PBE gives rock-salt MgS [Fm-3m] ((111) biaxial strain, ε = +1.5%) a hole eff. mass (directional harmonic avg.) of 0.494 m₀.
PBEsol predicts that Cu2O [Pn-3m] ((001) biaxial strain, ε = +1.2%) has a hole eff. mass (directional harmonic avg.) of 0.400 m₀, a strain energy per atom of 0.334 meV atom⁻¹ and an average in-plane normal stress (+ tensile, − compressive) of 0.489 GPa. In experiments on unstrained Cu2O (cuprite, Pn-3m), the hole mass is 0.58 m_e.
PBE gives Ba2Hf2O5S [I4/mmm] a hole eff. mass (directional harmonic avg.) of 0.506 m₀.
rev-vdW-DF2 predicts that ordered Si0.3Ge0.7 [R3m] has a hole eff. mass (directional harmonic avg.) of 0.055 m₀.
PBE+D3(BJ) predicts that ordered MoSe1.75Te0.25 [Pm] ((001) biaxial strain, ε = +4.5%) (remark: doubtful: the gap is so narrow that the bands may be inverted) has a hole eff. mass (directional harmonic avg.) of 0.741 m₀.
TPSS predicts that K2S3 [Cmc21] has a hole eff. mass (directional harmonic avg.) of 2.851 m₀.
r2SCAN predicts that CsCl-type IRb has a hole eff. mass (directional harmonic avg.) of 0.930 m₀ and a m.p. of 620.0 K. In the lab, IRb (NaCl structure, Fm-3m) shows a melting point of 913 K.
PBE predicts that HfO6Sr2Ti [P4/mmm] (remark: doubtful) has a hole eff. mass (directional harmonic avg.) of 1.312 m₀.